First-principles data

crystal & symmetry & system & method & remark & result & observed \\
\hline
Al$_2$SiS & I$\bar{4}$2d & - & an optimally tuned hybrid & - & computed band gap 1.89 eV & - \\
Ti-Ag-Be compound Ti2AgBe2 & P4/mbm, #127 & (110) face & r²SCAN & - & surface energy 2.39 J/m² & - \\
Ca$_8$Nb$_7$O$_{19}$(AsO$_7$)(O$_2$)$_3$ & P1 & - & r²SCAN & - & net magnetic moment 0.00 μB per atom & - \\
Nd$_2$Mo$_3$O$_{12}$ & C2/c & - & HSE & 4f levels left out & computed band gap 4.97 eV & - \\
defect chalcopyrite zinc indium selenide & - & - & r²SCAN+rVV10 & - & computed least direct gap 1.45 eV & smallest direct gap 1.82 eV (thiogallate, 300 K, optical) \\
CaSbF$_5$ & Cc & (0 1 0) face & r²SCAN & - & surface energy 0.23 J/m² & - \\
Dy2O2S & P-3m1 & - & r²SCAN+rVV10 & - & formation energy -3.60 eV per atom & formation enthalpy -1762 kJ/mol (powder, average of compiled experimental values) \\
Y$_2$Ga$_3$Ge & Pmm2 & - & r²SCAN+rVV10 & - & density 6.26 g/cm³; energy above competing phases -4 meV/atom; cohesive energy 4.42 eV/atom; states at Fermi level 0.29 per eV per atom & - \\
Cr$_5$Si & Cmmm & - & r²SCAN & - & volume 12.3 Å³ per atom & - \\
SrZn2As2 & P-3m1 & - & r²SCAN+rVV10 & - & formation energy -0.81 eV per atom & - \\
RbPtSi & Cmce & - & r²SCAN & - & formation energy -0.57 eV per atom & - \\
TiHCl & R$\bar{3}$m & - & r²SCAN & - & formation energy -1.13 eV per atom & - \\